Calculated properties

Within PW91, NaCl (uniaxially strained by -1.6% along [110]) is found to have a theoretical electronic band gap of 5.19 eV. As measured, unstrained NaCl (Fm-3m) has a band gap of 8.75 eV.

Within optB88-vdW, NiAs-type PtSn ((0001)-plane biaxial strain: -1.2%) is found to have a theoretical electronic band gap of 0.00 eV. In experiments on unstrained PtSn (B8_1, P63/mmc), the band gap is 0 eV (a metal, no gap).

Within HSE06@PBE, InGaAlP$_{3}$ [P3m1] (uniaxially strained by +1.6% along [0001]) is found to have a theoretical electronic band gap of 1.90 eV.

In$_{2}$PAs [P3m1] was studied in GW (G₀W₀@PBE), where its theoretical electronic band gap equals 0.58 eV.

cuprite Cu$_{2}$O (uniaxially strained by +1% along [001]) was studied in PBEsol, where its theoretical electronic band gap equals 0.54 eV. In the lab, unstrained Cu2O (cuprite, Pn-3m) shows a band gap of 2.17 eV.

Within GW (G₀W₀@PBE), AlAs ((110)-plane biaxial strain: -2.4%) is found to have a theoretical electronic band gap of 1.68 eV. When unstrained AlAs (F-43m) is measured, the band gap is 2.15 eV (300 K).

Within PW91, Li$_{3}$Ga$_{2}$ [R-3m] is found to have a theoretical electronic band gap of 0.00 eV.

rutile MgF$_{2}$ (uniaxially strained by +2% along [001]) was studied in HSE06, where its theoretical electronic band gap equals 9.23 eV. Experimentally, unstrained MgF2 (P42/mnm) has a band gap of 12.2 eV.

Within HSE06@PBE, ZnSe (under biaxial strain of +2.4% in the (001) plane, other dimensions fixed) is found to have a theoretical electronic band gap of 2.08 eV. In experiments on unstrained ZnSe (F-43m), the band gap is 2.82 eV.

Mg$_{2}$Si [Fm-3m] ((001)-plane biaxial strain: -0.75%) was studied in B3LYP, where its theoretical electronic band gap equals 1.29 eV. Experimentally, unstrained Mg2Si (cubic, Fm-3m) has a band gap of 0.77 eV.

BeZnS2 [P-4m2] (-0.5% uniaxial strain along [100]) was studied in r2SCAN, where its theoretical electronic band gap equals 3.48 eV.

Within WC+SOC, antifluorite Mg$_{2}$Sn ((001)-plane biaxial strain: +1.5%) is found to have a theoretical electronic band gap of 0.00 eV. Measurements on unstrained Mg2Sn (Fm-3m) find a band gap of 0.36 eV (indirect).